DFT results

Task: estimate the GGA-PBE result for zirconium vanadium oxide (Zr11VO24) in Pmm2 (+1% biaxial strain in the (001) plane).
Answer: magnetic moment 0.03 μ_B/atom

Task: estimate the r²SCAN result for tin tungsten oxide (SnWO5) in Amm2.
Answer: volume per atom 13.9 Å³ per atom

Q: What does GGA-PBE give for BaTiO2S in Pmm2 (-1.6% biaxial strain in the (010) plane)?
A: The volume per atom is 17.8 Å³ per atom.

Q: What does rev-vdW-DF2 give for W2GeSiO8 in Pmmm (+6.75% shear strain between [001] and [100])?
A: The density of states N(E) averaged over approximately EF ± 0.4 eV is 0.322 states/eV per atom, the elastic strain energy is 19.40 meV atom⁻¹ and the shear stress is 9.049 GPa.

Task: estimate the Tersoff (force field) result for Ge3Si5 in P3m1 (+2.25% shear strain between [1-100] and [0001]).
Answer: elastic strain energy 1.642 meV atom⁻¹ and shear stress 1.114 GPa

Task: estimate the rev-vdW-DF2 result for TaMoSTe3 in P3m1 (-3.6% uniaxial strain along [1-100], other dimensions held).
Answer: density of states N(E) averaged over approximately EF ± 0.2 eV 0.612 states/eV per atom, elastic strain energy 13.85 meV atom⁻¹ and uniaxial tensile stress (negative in compression) -5.041 GPa

Task: estimate the GGA-PBEsol result for HfTiW2N4O4 in Cm.
Answer: ΔHf -1.71 eV/atom

Q: What does rigid-ion Morse (force field) give for cubic perovskite calcium titanate (remark: without LO-TO splitting)?
A: The highest phonon wavenumber at q = 0 (without LO–TO splitting) is 752 cm-1.

Q: What does HSE06@PBE give for a sheet of indium monoselenide (InSe) (+0.8% uniaxial strain in its plane, at right angles to a shortest lattice vector)?
A: The ionization potential is 6.33 eV.

Task: estimate the r²SCAN result for AlGaNAs in Pm.
Answer: calculated E_gap 0.00 eV

Task: estimate the MACE-MPA-0+D3(BJ) (machine-learned potential) result for Sb2AlP2As in P3m1 (remark: doubtful: it relaxed to a cell whose proportions differ from the given one's by over 8%).
Answer: ΔHf 0.07 eV/atom

Task: estimate the MACE-MPA-0 (machine-learned potential) result for magnesium zinc selenide (MgZnSe2) in P3m1 (+1% uniaxial strain along [1-100], other dimensions held) (remark: without LO-TO splitting).
Answer: highest phonon wavenumber at q = 0 (without LO–TO splitting) 269 cm-1

Q: What does MACE-MPA-0 (machine-learned potential) give for the Ag-Cu-Sn compound Ag2CuSn in Pmn21 (+0.8% biaxial strain in the (100) plane)?
A: The volume per atom is 17.9 Å³ per atom.

Q: What does GGA-PBE give for C15 TiCo2?
A: The volume per atom is 12.3 Å³ per atom.
Experimentally, TiCo2 (Fd-3m) has a volume of 12.55 Å³/atom (diffraction).

Task: estimate the rev-vdW-DF2 result for fluorite-type cobalt disilicide (-0.8% biaxial strain in the (001) plane).
Answer: volume per atom 12.7 Å³ per atom
When unstrained CoSi2 (Fm-3m) is measured, the volume is 12.87 Å³/atom (diffraction).

Q: What does GGA-PBEsol give for fluorite-type silica in Fm-3m?
A: The volume per atom is 7.8 Å³ per atom.
Measurements on SiO2 (P3221) find a volume of 12.55 Å³/atom (diffraction).

Q: What does GGA-PBE give for HZO (HfZrO4) in C2 (remark: doubtful: it includes the strain energy of another functional's geometry)?
A: The ΔHf is -3.47 eV/atom.

Task: estimate the r²SCAN0 result for strontium titanate (SrTiO3) in R3m (on the lattice of BaTiO3).
Answer: calculated E_gap 5.15 eV
Experimentally, unstrained SrTiO3 (Pm-3m) has a band gap of 3.2 eV (bulk).

Q: What does SevenNet-0 (machine-learned potential) give for cadmium manganese telluride (CdMnTe2) in P3m1 (remark: not the ground state)?
A: The minimum optical phonon frequency ω_min at the Γ point (imaginary modes negative) is 29.85 cm-1.

Task: estimate the SevenNet-0 (machine-learned potential) result for sodium tantalum niobium oxide (Na2TaNbO6) in P4/mmm.
Answer: G_VRH 96.78 GPa, Young's modulus (Voigt–Reuss–Hill average) 247.5 GPa, elastic constant C11 308.2 GPa, elastic constant C12 173.4 GPa, elastic constant C13 77.70 GPa and elastic constant C33 403.6 GPa

Task: estimate the GGA-PBE result for SnGe3Si2N8 in Pm (-0.5% biaxial strain in the (001) plane).
Answer: unit-cell edge length a 7.927 Å, length of lattice vector b 3.095 Å, c-axis lattice parameter 8.080 Å, density 4.774 g/cm³, average nearest-neighbour interatomic distance 1.815 Å and minimum first-shell distance around N 1.759 Å

Task: estimate the MACE-MPA-0 (machine-learned potential) result for Al2PAs in P3m1 (+1% biaxial strain in the (0001) plane).
Answer: volume per atom 22.4 Å³ per atom

Task: estimate the LDA result for a sheet of ScTeCl (on the lattice of GaTeCl).
Answer: calculated E_gap 1.80 eV

Task: estimate the PET-OMat-S (machine-learned potential) result for Ni4NbGe3 in Pm.
Answer: K0 142 GPa